DFT results

Al5Ru [P-3m1] by r²SCAN → mean atomic volume 15.4 A^3/atom
Cu3Ag2Ta [P4mm], at 8 gigapascals by HSEsol+SOC → mean atomic volume 13.6 A^3/atom
Tl2HSCl [P4mm] by r²SCAN+SOC → mean atomic volume 25.0 A^3/atom
Pd2LaAs2 [Fmmm] by GGA-PBEsol → mean atomic volume 19.0 A^3/atom
HfAuPtZn [F-43m] by LDA → mean atomic volume 16.2 A^3/atom
SnPb4Te5 [R-3m] by LDA → mean atomic volume 31.8 A^3/atom
SiSn [Imm2], at 1 GPa by PET-OMat-S (machine-learned potential) → mean atomic volume 28.8 A^3/atom
Bi2Sr4O [I4mm] by r²SCAN → mean atomic volume 31.8 A^3/atom
Cd2Si2PSb2As [C2] by SG4 → mean atomic volume 25.7 A^3/atom
beta-Cu2HgI4 [I-42m] by LDA → mean atomic volume 31.1 A^3/atom [measured: volume = 32.45 Å³/atom (diffraction)]
Ga2SbBi [P-4m2] by r²SCAN+SOC → mean atomic volume 30.5 A^3/atom
Al2BaTe4 [Cccm] by r²SCAN → mean atomic volume 36.2 A^3/atom [measured: Al2BaTe4 (P4/nbm): volume = 34.77 Å³/atom (diffraction)]
CdBeSe2 [C2] by TM → mean atomic volume 22.1 A^3/atom
Ca2NaKBr6 [R3] by r²SCAN → mean atomic volume 33.3 A^3/atom
Hg2Cd2Se3S [C2] by HSE → mean atomic volume 28.3 A^3/atom
ScAu2Sn [P4/mmm] by SCAN → mean atomic volume 19.1 A^3/atom